{"formula": "TaNbCo4", "sg": "P-3m1, no. 164", "case": "-1% biaxial strain in the (0001) plane", "xc": "MACE-MPA-0 (machine-learned potential)", "volume [Å³/atom]": 12.7}
{"formula": "AuNiSe2", "sg": "Amm2, no. 38", "case": "at 1.5 GPa", "xc": "PBEsol", "volume [Å³/atom]": 20.2}
{"formula": "Fe", "sg": "Fm-3m", "experiment": "Fe (Im-3m): volume = 11.64 Å³/atom (10 K, diffraction)", "xc": "PET-OMat-S (machine-learned potential)", "volume [Å³/atom]": 10.3}
{"formula": "ZrGeSi4N8", "sg": "F-43m, no. 216", "xc": "PBE", "volume [Å³/atom]": 9.7}
{"formula": "Mg2SeTe", "sg": "R3m", "xc": "AM05", "volume [Å³/atom]": 30.6}
{"formula": "HfO2", "sg": "P42/nmc", "experiment": "HfO2 (P21/c): volume = 11.53 Å³/atom (diffraction)", "xc": "PBE", "volume [Å³/atom]": 11.3}
{"formula": "wurtzite InN", "sg": "P63mc", "experiment": "volume = 15.39 Å³/atom (diffraction)", "xc": "LDA", "volume [Å³/atom]": 15.3}
{"formula": "TiMo3S4Se4", "sg": "Pm, no. 6", "xc": "GFN1-xTB (tight binding)", "remark": "doubtful: it relaxed to a cell whose proportions differ from the given one's by over 8%", "volume [Å³/atom]": 18.9}
{"formula": "TaNbFe4In2", "sg": "R-3m, no. 166", "case": "+1.2% biaxial strain in the (0001) plane", "xc": "revPBE", "volume [Å³/atom]": 15.0}
{"formula": "wurtzite cadmium telluride", "sg": "P6_3mc, no. 186", "experiment": "CdTe (F-43m): volume = 34.01 Å³/atom (diffraction)", "xc": "PBEsol", "remark": "doubtful", "volume [Å³/atom]": 33.9}
{"formula": "HgBa2Ca2Zn3O8", "sg": "P4/mmm, no. 123", "xc": "r²SCAN", "volume [Å³/atom]": 15.3}
{"formula": "W5Mo3", "sg": "P2, no. 3", "case": "at 16 GPa", "xc": "PET-MAD-S 1.6 (machine-learned potential)", "volume [Å³/atom]": 14.8}
{"formula": "Sn2GeSi", "sg": "P-4m2, no. 115", "xc": "vdW-DF2", "volume [Å³/atom]": 32.3}
{"formula": "Ag", "sg": "Fm-3m", "experiment": "volume = 17.06 Å³/atom (diffraction)", "xc": "LDA", "volume [Å³/atom]": 16.0}
{"formula": "Sr2TiSnO6", "sg": "P4/mmm, no. 123", "xc": "PW91", "volume [Å³/atom]": 13.2}
{"formula": "NaLiCu2Se2", "sg": "Immm, no. 71", "case": "+1% biaxial strain in the (001) plane", "xc": "PBEsol", "volume [Å³/atom]": 25.2}